Formula	Symmetry	Case	experiment	Functional	Remark	Computed min. direct gap [eV]
molybdomenite (PbSeO$_3$)	-	two-dimensional crystal, 1L nanosheet	bulk PbSeO3 (P21/m): band gap = 3.17 eV	PBE0@PBE	-	5.759
monoclinic SnSSe	P2$_1$/m, No. 11	two-dimensional crystal, 2 layers thick	-	revPBE+D3(BJ)	-	1.019
trigonal Cd$_2$MgSeTe$_2$ (11$\bar{2}$0)	P3m1, No. 156	slab thickness = 6.8 Å	-	DFT-PBEsol	-	1.671
ordered Sn$_{0.5}$Ge$_{0.5}$O$_2$	-	slab model of the (001) surface, ~8 Å slab cut parallel to {101} of the tetragonal parent structure, with Te occupying the outermost O sites	-	LAK	doubtful: the gap is so narrow that the bands may be crossed or inverted	0.149
chalcopyrite MgSiAs$_2$ (110)	I$\bar{4}$2d, No. 122	slab thickness = 6.3 Å	bulk MgSiAs2 (I-42d): optical gap = 1.83 eV (at an unstated temperature)	HSEsol	-	0.917
trigonal ZrMo$_2$O$_8$	P$\bar{3}$m1, No. 164	two-dimensional crystal, 3 layers thick	-	PBE0@PBE	-	5.732
Ge4SSeTe2	#6	-	-	HSE06@PBE	-	1.056
orthorhombic ordered Ge$_{0.5}$Si$_{0.5}$O$_2$ (010)	Cmmm, No. 65	slab thickness = 12.3 Å	-	hybrid DFT (HSE06)	-	4.013
rock-salt NaI	-	-	band gap = 5.9 eV (300 K, Tl-activated scintillator)	PBE+D3(BJ)	-	3.762
Sn2AsBr	#31	free-standing 2D crystal, 2 monolayers	-	DFT (LDA)	-	0.845
InAs	-	slab model of the (110) surface, thickness ~9 Å, Sb replacing the outermost As atoms	-	HSE06@PBE	-	1.149
β-NaFeO2-type ZnGeN$_2$ (100)	-	slab thickness = 13.8 Å	bulk ZnGeN2 (beta-NaFeO2-type orthorhombic, Pna21): band gap = 3.4 eV (powder, UV-vis diffuse reflectance)	HSE06@PBE	-	2.175
hexagonal La$_2$O$_2$S (11$\bar{2}$0)	P$\bar{3}$m1, No. 164	slab thickness = 8.0 Å	-	HSE06@PBE	-	3.966
In2PAs	P3m1	(11-20) surface, 4.2 Å film	-	revPBE	-	1.973
trigonal YAlInN$_3$ (11$\bar{2}$0)	P3m1, No. 156	slab thickness = 4.8 Å	-	r²SCAN0	-	1.830
In5NP2As2	R3m	(11-20) surface, 4.2 Å film	-	DFT-PBE	-	1.509
trigonal Li$_2$HfN$_2$	P$\bar{3}$m1, No. 164	-	-	PBE0@PBE	-	4.605
orthorhombic ordered W$_{0.5}$Mo$_{0.5}$Se$_2$	Pmma, No. 51	two-dimensional crystal, 2 layers thick	bulk W0.5Mo0.5Se2 (alloy, P63/mmc): smallest direct gap = 1.6 eV (80 K, reflectance)	DFT (LDA)	-	1.280
monoclinic ordered Ga$_{0.5}$Al$_{0.5}$Sb	Cm, No. 8	-	-	HSE06@PBE	-	1.057
tetragonal YOF	P4/nmm	(100) surface, 9.5 Å film	bulk YOF (R-3m): band gap = 7.2 eV (powder)	HSE06@PBE	-	5.647
monoclinic Hf$_3$S$_4$Se$_2$	C2/m, No. 12	two-dimensional crystal, 1L nanosheet	-	rev-vdW-DF2	-	1.025
GeSc2SeTe3	Imm2	(100) surface, 8.6 Å film	-	hybrid DFT (HSE06)	-	1.037
trigonal ordered Ga$_{0.5}$Al$_{0.5}$Te	P3m1, No. 156	-	-	HSE06@PBE	-	1.630
PbBrI	R3m	-	-	HSE06@PBE	-	3.091
trigonal ordered Al$_{0.5}$Ga$_{0.5}$N (11$\bar{2}$0)	P3m1, No. 156	slab thickness = 4.8 Å	-	HSE06@PBE	-	2.724
orthorhombic CsI$_3$ (001)	Pnma, No. 62	slab thickness = 10.1 Å	bulk CsI3 (Pnma): band gap = 1.79 eV (single crystal)	DFT-PBEsol	-	1.896
monoclinic Cd$_3$ZnSSe$_3$	Cm, No. 8	-	-	hybrid DFT (HSE06)	-	1.744
monoclinic ordered Hf$_{0.5}$Zr$_{0.5}$O$_2$	P2$_1$/m, No. 11	-	-	PBE0@PBE	-	7.069
monoclinic TaVO$_5$ (010)	P2$_1$/m, No. 11	slab thickness = 7.4 Å	-	DFT (r2SCAN)	-	2.018
cristobalite SiO$_2$ (001)	P4$_1$2$_1$2, No. 92	slab thickness = 5.2 Å	bulk SiO2 (P42/mnm): optical gap = 8.75 eV (single crystal, 290 K, optical absorption threshold)	HSE06@PBE	-	5.350
orthorhombic SnPtS$_4$	Imma, No. 74	-	-	PBE0@PBE	-	2.526
alpha-ZnP$_2$ (001)	-	slab thickness = 4.6 Å	bulk ZnP2 (P43212): smallest direct gap = 2.46 eV (at an unstated temperature)	HSE06@PBE	-	2.626